[GFN1-xTB (tight binding)] ordered Ga0.75Al0.25P [No. 115], under biaxial strain of -1.5% in the (001) plane: volume per atom = 21.9 Å3/atom
[HSE06] FeCd2Ag [No. 123], under biaxial strain of +1% in the (001) plane (remark: doubtful): volume per atom = 18.2 Å3/atom
[PBEsol] ordered LiAlS0.5Se1.5 [No. 5]: volume per atom = 22.0 Å3/atom
[Hartree-Fock] CsSnCl3 [No. 62]: volume per atom = 38.7 Å3/atom; vs expt.: CsSnCl3 (Pm-3m): volume 33.35 Å³/atom (diffraction)
[PBEsol] V3C2N [Immm], +1.5% biaxial strain in the (001) plane: volume per atom = 8.8 Å3/atom
[PBEsol] CuIrGeS4 [No. 74]: volume per atom = 17.1 Å3/atom
[r2SCAN+rVV10] NiC2N2SeS [No. 8], -1.5% [010] uniaxial strain: volume per atom = 16.3 Å3/atom
[r2SCAN] ZnHg6Te7 [R3m]: volume per atom = 34.5 Å3/atom
[r2SCAN] Mg3Ga2O6 [No. 160], under biaxial strain of -2.4% in the (0001) plane: volume per atom = 10.7 Å3/atom
[PBEsol] AlCd [No. 187], (1,1) superlattice: volume per atom = 19.3 Å3/atom
[PET-OMAD-S+D3(BJ) (machine-learned potential)] ordered MoSSe0.5Te0.5 [No. 8], under biaxial strain of +2% in the (100) plane: volume per atom = 18.7 Å3/atom
[MACE-MPA-0 (machine-learned potential)] RbTlO [No. 160]: volume per atom = 25.4 Å3/atom
[HSE06] Mg4MnSe2Te3 [Imm2] (remark: not the ground state): volume per atom = 30.4 Å3/atom
[PBEsol] V3Zn [P4/mmm]: volume per atom = 13.1 Å3/atom
[AM05] ZnAl4As4S [No. 160], under biaxial strain of +0.8% in the (0001) plane: volume per atom = 22.6 Å3/atom
[HSE06] Cu2BiAlOSe3 [No. 1]: volume per atom = 20.9 Å3/atom
[PBEsol] YNi4Si [Cmmm]: volume per atom = 13.1 Å3/atom
[LDA] 1T-ZrS2: volume per atom = 20.8 Å3/atom
[PBEsol] TaWV2Ge2 [No. 99]: volume per atom = 14.6 Å3/atom
[PBEsol] Cu2In [No. 63]: volume per atom = 14.7 Å3/atom
[r2SCAN] ordered Pb2SnSe0.5S0.5Te2 [No. 5]: volume per atom = 32.1 Å3/atom
[BEEF-vdW] MoVS2Se2 [No. 156], at a pressure of 4 GPa: volume per atom = 18.3 Å3/atom
[PBEsol] CaCu2Sn2 [No. 12]: volume per atom = 20.7 Å3/atom
[GFN1-xTB (tight binding)] Cu2ZnCl4 [No. 121]: volume per atom = 23.5 Å3/atom